Computed values

[PBE+U] monoclinic Mn1 O6 Sb2 V1 (C2/c): average volume per atom = 13.7 Å³/atom
[PET-MAD-S 1.6 (machine-learned potential)] tetragonal Li1 N1 Pb1 (P4₂/mmc), 3 GPa: average volume per atom = 16.2 Å³/atom
[PBE+U] Fe2VO5 (Cmcm): average volume per atom = 11.7 Å³/atom
[MACE-MPA-0+D3(BJ) (machine-learned potential)] CaIrO3-type Ga₂O₃: average volume per atom = 9.4 Å³/atom [experiment: Ga2O3 (C2/m): volume = 10.44 Å³/atom (273 K, diffraction)]
[DFT-LDA] cubic ordered Si₀.₆₂₅Ge₀.₃₇₅ (P4̄3m), 2 GPa: average volume per atom = 19.9 Å³/atom
[GGA-PBEsol] NaMg4LaP4 (P2/m): average volume per atom = 21.9 Å³/atom
[PW91] hexagonal O2 Si1 (P6₂22): average volume per atom = 14.0 Å³/atom [experiment: volume = 13.23 Å³/atom (diffraction)]
[LAK] rock salt RbBr: average volume per atom = 40.7 Å³/atom [experiment: volume = 40.65 Å³/atom (diffraction)]